Simulation summary

compound	symmetry	system	theory	remark	result	measured
Sc$_6$In$_2$O	Fm$\bar{3}$m	-	MACE-MPA-0 (machine-learned potential)	-	ΔE$_f$ -1.0 eV per atom	-
Fe$_3$Ni$_2$	C2/m	-	optB86b-vdW	-	magnetization M 1.7 μB/atom	Fe0.6Ni0.4 (alloy, Fm-3m): saturation moment per atom 1.673 μB (5 K, SQUID magnetometry)
Ca3Bi2	P-3m1	-	HISS	doubtful: it relaxed to a cell whose proportions differ from the given one's by over 8%	mean atomic volume 36 Å^3/atom	-
Mn$_3$ZnS$_2$Te$_2$	Pm	+1.2% shear strain between [001] and [010]	MACE-MPA-0 (machine-learned potential)	doubtful	energy difference ΔE with respect to the unstrained lattice 0.112 meV per atom; shear stress τ 0.113 GPa	-